First-principles data

At the rev-vdW-DF2 level, HLiO [P4/nmm] (+2% biaxial strain parallel to (001)) (remark: doubtful: two programs disagree under rev-vdW-DF2) shows a V/N of 9.1 Å³/atom. As measured, unstrained HLiO (P4/nmm) has a volume of 9.08 Å³/atom (diffraction).
At the DFT-PBEsol level, HgZnS2 [P63mc] shows a bulk modulus K of 67 GPa.
At the GFN1-xTB (tight binding) level, Al3As2InP2 [Pmm2] shows a V/N of 22.7 Å³/atom.
According to DFT-HSE06, FeLiN [P63mc] (ε_[0001] = -1.5%, uniaxial) has a calculated direct gap E_g,dir of 1.510 eV.
According to DFT-PBE, SbSc3Se3Te3 [Cm] (remark: doubtful) has a CBM effective mass of 0.89 m0.
At the HSE06@PBE level, TeZn shows a calculated direct gap E_g,dir of 1.920 eV. Measurements on it find a band gap of 2.39 eV (2 K).
According to MACE-MPA-0 (machine-learned potential), CHf4N5Zr2 [Cm] has a lowest optical-branch frequency at the BZ center (negative for an imaginary mode) of 89.57 cm^-1.
According to MACE-MPA-0 (machine-learned potential), Si2CO6 [C2] has a G_Hill of 68.37 GPa, a Hill-averaged Young's modulus of 163.5 GPa, a Voigt-Reuss-Hill Poisson ratio ν_VRH of 0.196, a v_L (polycrystal) of 8.000 km s⁻¹, a polycrystalline shear wave velocity of 4.920 km s⁻¹ and a Debye temperature (elastic) of 733.0 K.
At the MS2 level, HfN4VZr2 [Pmm2] (remark: doubtful: the run may have ended in a false, metastable or unconverged electronic or spin state) shows a magnetic moment per atom of 0.00 μ_B/atom.
At the DFT-PBEsol level, GaInSr [Pnma] shows an electronic DOS in a window of about ±0.4 eV centered on the Fermi energy of 0.326 states/eV per atom.
According to TPSS, SrSnS3 [Amm2] has an electronic DOS in a window of about ±0.2 eV centered on the Fermi energy of 0.232 states/eV per atom.
At the AM05 level, Al2BaO6Sn [P4/mmm] (at 1.5 GPa) shows a calculated energy gap of 0.00 eV.
At the DFT-r2SCAN level, K2SnCl6 [Fm-3m] (-1.2% uniaxial strain along [110]) (remark: doubtful) shows a directional harmonic mean hole mass ⟨1/m_h*⟩⁻¹ of 1.167 m0.
At the vdW-DF-cx level, Ga3P2N [Cmc21] shows a CBM effective mass of 0.13 m0.
At the DFT-PBEsol level, HfZr2TiO8 [Pm] (-1.2% biaxial strain in the (001) plane) shows a longest Zr–X distance (X = first-shell neighbor) of 2.260 angstrom and an out-of-plane strain ε_⊥ for the (001) orientation of 1.058 %.
At the DFT (LDA) level, GeZn5O6 [P3m1] shows a CBM effective mass of 0.21 m0.